Simulation summary

rutile tin dioxide | DFT-PBE (remark: doubtful) | static dielectric constant: 13; vs expt.: static permittivity = 13 (298 K)
monoclinic PtSnTe₄ (space group P2/m), biaxially strained by -3% in the (010) plane, cell otherwise fixed | DFT (LDA) (remark: doubtful) | density of states within about 0.2 eV of the Fermi level: 0.380 states/eV per atom
tetragonal CdMg₂O₄Pb (space group P4mm) | rev-vdW-DF2 | volume: 15 Å³ per atom
rhombohedral antimony telluride (space group R3̄m), -1% (0001) biaxial strain | PBE+D3(BJ) | energy relative to the unstrained cell: 1.448 meV/atom | mean in-plane stress, positive in tension: -0.749 GPa
rhombohedral Ge₃N₈Zr₃ (space group R3), lattice parameters set to Zr₃Si₃N₈ values | HSE06@PBE | computed smallest direct gap: 3.539 eV
orthorhombic Cr₂FeO₆Pt (space group Cmmm) | PBE+U | volume: 11 Å³ per atom
monoclinic hafnium titanate (space group C2/m), +0.8% (001) biaxial strain | PET-OMAD-S (machine-learned potential) | volume: 13 Å³ per atom
monoclinic Mo₃Se₃Te₅W (space group Pm), biaxially strained by +3% in the (001) plane, cell otherwise fixed | r2SCAN+D3(BJ) | density of states within about 0.4 eV of the Fermi level: 0.299 states/eV per atom | energy relative to the unstrained cell: 24.14 meV/atom | mean in-plane stress, positive in tension: 5.104 GPa
ZrTiO4 (space group Cmmm) | DFT-PBEsol (remark: doubtful) | electron effective mass: 0.89 electron masses
tetragonal O₆SnSr₂Ti (space group P4/mmm) | DFT-PBEsol (remark: doubtful) | hole mass (harmonic mean over directions): 1.076 m_e
tetragonal B₄CoIr₁₀Mg₄Ni (space group P4/m), -3.6% (001) biaxial strain | DFT-PBEsol | volume: 12 Å³ per atom
SrMn2Sb2 (space group P-3m1) | DFT-PBEsol (remark: not the ground state) | density of states within about 0.2 eV of the Fermi level: 1.169 states/eV per atom | spin polarisation near the Fermi level: -46.94 % | largest spin moment on one atom: 2.994 μB
PdIn (space group Pm-3m) | DFT-r2SCAN | volume: 18 Å³ per atom
tetragonal NbO₅W (space group I4mm), at 4 GPa | DFT-r2SCAN | density of states within about 0.2 eV of the Fermi level: 0.263 states/eV per atom
rhombohedral bismuth telluride (space group R3̄m), +0.75% (0001) biaxial strain | HSE06@PBE | computed band gap: 0.5 eV; vs expt.: unstrained Bi2Te3 (R-3m): band gap = 0.15 eV (0 K)
AlSb, sheet, +1.5% uniaxial strain in its plane, at right angles to a shortest lattice vector | DFT-PBEsol | mean distance to the nearest neighbour: 2.791 Å | height between the outermost atoms: 5.925 Å | shortest distance from Al to its first shell of neighbours: 2.772 Å | longest distance from Al to its first shell of neighbours: 2.812 Å | transverse strain in the plane: -1.216 %
ZnSiO3 (space group Cm), +2% uniaxial strain along [001] | rigid-ion Morse (force field) | volume: 10 Å³ per atom; vs expt.: unstrained ZnSiO3 (C2/c): volume = 11.05 Å³/atom (diffraction)
cubic AsGePd (space group F4̄3m), lattice parameters set to NiGeAs values | DFT (LDA) (remark: without LO-TO splitting) | highest zone-center phonon: 235 cm⁻¹
tetragonal Cu₄S₄Ti (space group I4̄2m), -3% (001) biaxial strain | PET-OMAD-S+D3(BJ) (machine-learned potential) | volume: 16 Å³ per atom
rhombohedral Al₂AsP (space group R3m) | DFT-PBEsol | lattice constant a: 3.942 Å | lattice constant c: 19.32 Å | density: 3.064 g/cm³ | mean distance to the nearest neighbour: 2.393 Å
trigonal Re₂Se₃Te (space group P3m1), lattice parameters set to W₂Se₃Te values | PW91 | magnetic moment: 0.0 μB per atom
cubic BaCd₄La (space group F4̄3m) | DFT-PBE | density of states within about 0.2 eV of the Fermi level: 0.680 states/eV per atom
trigonal Cu₂O₄SnZn (space group P3̄m1), +1.5% (0001) biaxial strain | DFT-PBEsol | spin polarisation near the Fermi level: -43.54 % | largest spin moment on one atom: 0.168 μB | energy relative to the unstrained cell: 2.223 meV/atom | mean in-plane stress, positive in tension: 1.945 GPa
trigonal Pt₄S₄Se₃Te (space group P3m1) | DFT (LDA) | density of states within about 0.4 eV of the Fermi level: 0.541 states/eV per atom